Computed values

* rhombohedral SnZn₃Se₄ (space group R3m, no. 160): r²SCAN (remark: without LO-TO splitting) maximum zone-center phonon frequency (no LO-TO splitting) 220 cm^-1
* orthorhombic YNbO₄ (space group Cmc2₁, no. 36): r²SCAN (remark: without LO-TO splitting) maximum zone-center phonon frequency (no LO-TO splitting) 866 cm^-1; vs lab value: YNbO4 (M fergusonite (monoclinic), C2/c): highest zone-centre phonon 832 cm⁻¹ (Raman-active modes only, Raman spectroscopy)
* tetragonal Tl₂HSBr (space group P4mm, no. 99), lattice fixed to that of Tl₂HSI: HSE (remark: without LO-TO splitting) maximum zone-center phonon frequency (no LO-TO splitting) 2696 cm^-1
* tetragonal Ag₂HgGeTe₄ (space group I-42m, no. 121), under biaxial strain of +1% in the (100) plane: r²SCAN (remark: without LO-TO splitting) maximum zone-center phonon frequency (no LO-TO splitting) 217 cm^-1
* tetragonal HfPtNiSi₂ (space group I-4m2, no. 119): HSE (remark: without LO-TO splitting) maximum zone-center phonon frequency (no LO-TO splitting) 538 cm^-1
* cubic MnIrCoPb (space group F-43m, no. 216), 12 GPa: r²SCAN (remark: without LO-TO splitting) maximum zone-center phonon frequency (no LO-TO splitting) 225 cm^-1
* tetragonal SrCuPtGa₂ (space group I-4m2, no. 119): PET-OMat-S (machine-learned potential) (remark: without LO-TO splitting) maximum zone-center phonon frequency (no LO-TO splitting) 203 cm^-1
* tetragonal TaNiCuSi₂ (space group I-4m2, no. 119): r²SCAN (remark: without LO-TO splitting) maximum zone-center phonon frequency (no LO-TO splitting) 580 cm^-1
* M'-YTaO₄, +3% shear, axes [010] and [100]: PET-MAD-S 1.6 (machine-learned potential) (remark: without LO-TO splitting) maximum zone-center phonon frequency (no LO-TO splitting) 801 cm^-1; vs lab value: unstrained YTaO4 (M' (modified monoclinic), P2/c): highest zone-centre phonon 818 cm⁻¹ (powder, Raman-active modes only, Raman spectroscopy)
* orthorhombic Mg₂Rh₃In (space group Cmmm, no. 65): r²SCAN (remark: without LO-TO splitting) maximum zone-center phonon frequency (no LO-TO splitting) 309 cm^-1
* wurtzite GaN (space group P6₃mc, no. 186), +1.2% [1-100] uniaxial strain: r²SCAN (remark: without LO-TO splitting) maximum zone-center phonon frequency (no LO-TO splitting) 693 cm^-1; vs lab value: unstrained GaN (P63mc): highest zone-centre phonon 692 cm⁻¹ (300 K, inelastic x-ray scattering)
* orthorhombic Mg₂Pd₂Sn (space group Immm, no. 71): r²SCAN (remark: without LO-TO splitting) maximum zone-center phonon frequency (no LO-TO splitting) 295 cm^-1
* CsNS3 (space group R3m), on the lattice of FrNS3: GGA-PBEsol (remark: without LO-TO splitting) maximum zone-center phonon frequency (no LO-TO splitting) 808 cm^-1
* PtNiGe2Si2 (space group R-3m), +1.2% uniaxial strain along [0001]: r²SCAN (remark: without LO-TO splitting) maximum zone-center phonon frequency (no LO-TO splitting) 293 cm^-1
* monoclinic Zr₃Au₆Fe₂Co (space group C2/m, no. 12): r²SCAN (remark: without LO-TO splitting) maximum zone-center phonon frequency (no LO-TO splitting) 215 cm^-1
* tetragonal La₂IrGaSb (space group P4/mmm, no. 123): GGA-PBEsol (remark: without LO-TO splitting) maximum zone-center phonon frequency (no LO-TO splitting) 343 cm^-1